Computed values

[AM05] sanmartinite (O4WZn): elastic stiffness constant C33 = 283 GPa, elastic stiffness constant C44 = 62.9 GPa, elastic stiffness constant C66 = 21.4 GPa
[PBE0] spinel CdS4Yb2: average volume per atom = 24.6 A^3/atom; vs measured: volume = 24.24 Å³/atom (diffraction)
[vdW-DF-cx] cyanospinel C4CdK2N4: average volume per atom = 24.4 A^3/atom; vs measured: volume = 24.06 Å³/atom (diffraction)
[r²SCAN] Cr3B4 (Immm): average volume per atom = 8.2 A^3/atom; vs measured: volume = 8.20 Å³/atom (diffraction)
[r2SCANh] ilmenite NiO3Ti (R-3): ΔH_f = -2.63 eV atom⁻¹; vs measured: formation enthalpy = -1201 kJ/mol (298 K)
[PET-OMat (a learned potential that was trained on PBE), at its own relaxed structure and not DFT's] Ga2Ru (Fddd): ΔH_f = -0.35 eV atom⁻¹; vs measured: formation enthalpy = -0.425 eV per atom (give or take 0.017, by direct synthesis calorimetry)
[r²SCAN] X2-O5SiY2 (C2/c), geometry optimized at the r²SCAN-D4 level: high-frequency dielectric constant = 3.31; vs measured: electronic permittivity = 3.11 (least principal value, infrared generalized ellipsometry)
[PBE+D3] NaCl-type PYb: spin magnetic moment μ_S on the ytterbium atom = 0.00 Bohr magnetons; vs measured: ordered moment = 0.79 μB (for Yb)
[RPBE] LiNb3O8 (P21/c): ΔH_f = -2.48 eV atom⁻¹
[PBE+D3] spinel Ga2O4Zn (remark: the highest polar mode's): frequency of the q = 0 transverse optical mode = 535 cm⁻¹
[PBEsol] KNb3O8 (Cmcm) (remark: without LO-TO splitting): highest-frequency Γ mode without LO–TO splitting = 976 cm⁻¹
[revPBE+D3] tetragonal Na3S4Sb: lattice constant a = 6.985 Å, c-axis lattice parameter = 7.042 Å; vs measured: a = 7.165, c = 7.29 Å (diffraction)
[r2SCAN+D3] olivine LiMnO4P (remark: D3 may have made this false): lattice constant a = 10.377 Å, unit-cell parameter b = 6.074 Å, c-axis lattice parameter = 4.699 Å; vs measured: a = 10.456 Å (olivine, powder XRD, on the paper's own axes)
[PBE] Cs2HgSe2 (Pbam): lattice constant a = 8.455 Å, unit-cell parameter b = 10.618 Å; vs measured: a = 8.185, b = 10.33, c = 4.711 Å (100 K, diffraction, on the paper's own axes)
[HSE06] Heusler Ru2MnGa (Fm-3m): lattice constant a = 5.983 Å; vs measured: a = 5.992 Å (L21, 298 K)
[PBEsol] AlHO2 (Pmn21): elastic stiffness constant C33 = 368 GPa, elastic stiffness constant C44 = 180 GPa, elastic stiffness constant C66 = 130 GPa